Computed values

Task: estimate the PBE result for Nb at the W position (Nb_W) in alpha-WSi2 (under -2.4% of biaxial strain in the (001) plane, 1 in 9).
Answer: unit-cell parameter a 3.152 Å, unit-cell edge length c 7.982 Å, average distance from the dopant site to its 10 nearest neighbors 2.614 Å and relative change in mean atomic volume 0.569 %

Task: estimate the PBE result for tetragonal Rb3Mn2Cl7 (#139).
Answer: unit-cell parameter a 5.114 Å and unit-cell edge length c 26.45 Å
Measurements on it find a = 5.059, c = 26.146 Å (Sr3Ti2O7 type, X-ray powder diffraction).

Q: What does rVV10 give for trigonal GeBi2Sb2Se7 (#156)?
A: The unit-cell parameter a is 4.160 Å and the unit-cell edge length c is 22.59 Å.

Task: estimate the PBEsol result for Au at the Ni position (Au_Ni) (16-fold site) in cubic HfNi5 (#216) (1 in 20).
Answer: unit-cell parameter a 6.615 Å, average distance from the dopant site to its 16 nearest neighbors 2.804 Å and relative change in mean atomic volume 1.651 %

Q: What does r²SCAN give for monoclinic Hg3MgS3Se (#6)?
A: The unit-cell parameter a is 6.844 Å, the cell length b is 4.216 Å, the unit-cell edge length c is 7.236 Å, the calculated density is 6.372 g/cm3, the average nearest-neighbor distance is 2.522 Å and the mean Mg–neighbor distance (4 nearest neighbors) is 2.504 Å.

Task: estimate the r²SCAN result for a 2D sheet of Ga4TeSeS2.
Answer: unit-cell parameter a 3.763 Å, average nearest-neighbor distance 2.430 Å, distance between the outermost atomic planes 4.853 Å, mean Se–neighbor distance (3 nearest neighbors) 2.440 Å and mean Te–neighbor distance (3 nearest neighbors) 2.607 Å

Q: What does PBE give for orthorhombic CsYCdSe3 (#63)?
A: The unit-cell parameter a is 4.302 Å, the cell length b is 16.36 Å, the unit-cell edge length c is 11.21 Å, the calculated density is 4.809 g/cm3, the average nearest-neighbor distance is 2.865 Å and the mean Se–neighbor distance (3 nearest neighbors) is 2.811 Å.
Experimentally, it has a = 4.239, b = 15.819, c = 11.064 Å (153 K, diffraction, on the paper's own axes) and a density of 5.114 g/cm³ (orthorhombic, 153 K, calculated from X-ray cell).

Q: What does PBE+D3(BJ) give for rhombohedral PtTe (#166)?
A: The unit-cell parameter a is 3.968 Å, the unit-cell edge length c is 19.63 Å, the calculated density is 12.01 g/cm3, the average nearest-neighbor distance is 2.605 Å and the avg. interlayer spacing is 6.545 Å.
In experiments on it, a = 3.958, c = 19.819 Å (295 K, powder X-ray diffraction).

Task: estimate the PBEsol result for Si substituting for Al (site 1 of 2) in In5Al2P7 (Cm) (1 in 6).
Answer: unit-cell parameter a 7.062 Å, cell length b 4.077 Å, unit-cell edge length c 23.31 Å, average distance from the dopant site to its 4 nearest neighbors 2.362 Å and relative change in mean atomic volume -0.225 %

Task: estimate the PBEsol result for ScZrCo4 (F-43m).
Answer: unit-cell parameter a 6.767 Å

Q: What does PBE give for N at the C position (N_C) (next to 6 Nb) in trigonal Nb2TiC3 (#164) (16.7% N)?
A: The unit-cell parameter a is 3.131 Å, the unit-cell edge length c is 7.658 Å, the average distance from the dopant site to its 6 nearest neighbors is 2.241 Å and the relative change in mean atomic volume is -0.660 %.

Task: estimate the PBE result for tetragonal PdPb2 (#140).
Answer: unit-cell parameter a 7.023 Å and unit-cell edge length c 5.925 Å
As measured, PdPb2 (I4/mcm) has a = 6.835, c = 5.821 Å (Fe2B type).

Task: estimate the PBEsol result for orthorhombic ScVSiGe (#26).
Answer: unit-cell parameter a 3.694 Å, cell length b 5.066 Å, unit-cell edge length c 6.667 Å, calculated density 5.232 g/cm3, average nearest-neighbor distance 2.518 Å and min. internuclear distance 2.465 Å

Q: What does PBE+D3(BJ) give for monoclinic NbSnS2Se2 (#8)?
A: The unit-cell parameter a is 13.16 Å, the cell length b is 3.582 Å, the unit-cell edge length c is 6.578 Å, the calculated density is 5.354 g/cm3, the average nearest-neighbor distance is 2.531 Å and the β (conventional cell) is 119.9 °.

Task: estimate the r²SCAN result for P at the N position (P_N) in trigonal HfMoCN (#156) (1 in 9).
Answer: unit-cell parameter a 3.021 Å, unit-cell edge length c 5.802 Å, average distance from the dopant site to its 6 nearest neighbors 2.395 Å and relative change in mean atomic volume 2.906 %

Q: What does PBE give for Li at the Ni position (Li_Ni) in trigonal IrCo2Ni (#156) (11.1% Li)?
A: The unit-cell parameter a is 2.615 Å, the unit-cell edge length c is 8.197 Å, the average distance from the dopant site to its 12 nearest neighbors is 2.605 Å and the relative change in mean atomic volume is 0.046 %.